Simulation summary

VCo2B4 (P42/mmc) by r²SCAN → theoretical band gap 0.00 eV
AlZn2Ni3 (P-3m1, No. 164) by PBE → volume 12.1 Å³/atom
tetragonal SrHfO3 (I4/mcm) by r2SCAN+U → volume 13.7 Å³/atom
manganese(III) oxyhydroxide (MnO(OH)) (P1, No. 1) by r2SCAN+U+rVV10 (remark: the magnetic order is undecided) → largest atomic moment 3.45 μB, magnetisation 1.26 T, lead of parallel spins over the best other order 0.3 meV per magnetic atom
O3-lithium chromium oxide by constrained RPA (on PBEsol's bands without spin) → repulsion U in the frontier d bands by constrained RPA 3.7 eV, Hund's coupling J in the frontier d bands by constrained RPA 0.47 eV, ratio U/W of the frontier d bands by constrained RPA 2.11, ratio of the cost of moving an electron between two ions to its orbitals' spread by hopping 2.48
potassium tetrafluoropalladate(II) (K2PdF4) (P4/mmm, No. 123) by HSE06 → theoretical band gap 3.53 eV
NaICl2 (R-3m, No. 166) by PBE → energy of formation -1.01 eV/atom
hawleyite (cadmium sulphide) by r²SCAN → energy of formation -0.81 eV/atom; vs experimental value: formation enthalpy = -147.6 kJ/mol, or -0.7651 eV/atom (powder, 298 K, oxide melt drop solution calorimetry)
AlCuLu2O5 (P-6m2, No. 187) by r²SCAN → volume 12.7 Å³/atom
LiErRh2 (Fm-3m) by r²SCAN → energy of formation -0.57 eV/atom
manganese trifluoride (MnF3) (C222_1, No. 20), start: HSE06 by G0W0 from HSE06 → band gap by G0W0 from HSE06 3.95 eV, least direct gap within one spin by G0W0 from HSE06 4.09 eV, splitting of the conduction edge between the spins by G0W0 from HSE06 2.42 eV, splitting of the valence edge between the spins by G0W0 from HSE06 2.96 eV
BaMnCu3Ge3 (P4/nmm) by r2SCAN+rVV10 → largest atomic moment 4.00 μB, magnetisation 0.00 T, size of the spin polarisation at Fermi level 0.0 %, lead of parallel spins over the best other order -48 meV per magnetic atom
strontium carbonate (SrCO3) (P2_13, No. 198) by HSE06 → theoretical band gap 6.48 eV
CaGeN2 (R-3m) by PBE → net moment 0.00 μB/atom
Li3TaS4 (P-43m) by HSE06 → theoretical band gap 4.17 eV
HfNaON (R3m, No. 160) by G0W0 from r2SCAN (with r2SCAN's spin-orbit coupling added) → theoretical least direct gap by G0W0 with spin-orbit coupling 5.54 eV, theoretical excess of the least direct gap over the band gap by G0W0 with spin-orbit coupling 0.37 eV
LiB2C2 (Pnnm) by r²SCAN → net moment 0.00 μB/atom
K2HgF2 (P4/nmm) by HSE06 → theoretical band gap 1.83 eV
AuCa2NaO4 (P4/m, No. 83) by r²SCAN → volume 13.5 Å³/atom
CrF3 (R-3c) by r2SCAN+U → density 3.90 g/cm³; vs experimental value: density = 3.8 g/cm³ (rhombohedral)
GdEuNaF6 (P3, No. 143) by PBE → net moment 0.00 μB/atom
HgGdSb2 (C222_1, No. 20) by r²SCAN → largest atomic moment 7.11 μB, magnetisation 0.00 T, size of the spin polarisation at Fermi level 0.0 %, lead of parallel spins over the best other order -13 meV per magnetic atom
GaCr3C (Pm-3m, No. 221), non-spin-polarized by r²SCAN → bulk modulus 243 GPa
N2S3O2 (C2/c) by r2SCAN+D4 → density 2.12 g/cm³, energy above competing phases 317 meV/atom
Sc2GeF8 (Cc, No. 9) by HSE06 → theoretical band gap 5.51 eV
Mn2PrAs3O12 (P3, No. 143) by r²SCAN → energy of formation -1.92 eV/atom
Nb3NaSe6 (P-62m, No. 189) by r2SCAN+rVV10 → density 5.05 g/cm³, energy above competing phases 34 meV/atom, cohesive energy 4.84 eV/atom, states at Fermi level 0.55 per eV per atom
Cs5S2Cl (Pna2_1, No. 33) by r2SCAN+rVV10 → net moment 0.00 μB/atom
LuAgTe2 (P3m1, No. 156) by r²SCAN → volume 30.9 Å³/atom
InLaCs2Cl6 (Fm-3m, No. 225) by HSE06 → theoretical band gap 4.02 eV
cobalt bromide (CoBr2) (I-42d, No. 122) by r2SCAN+U → density 3.95 g/cm³, energy above competing phases 23 meV/atom; vs experimental value: CoBr2 (P-3m1): density = 4.9 g/cm³
CrRb3F7 (P4/mbm, No. 127) by r2SCAN+U → energy of formation -2.96 eV/atom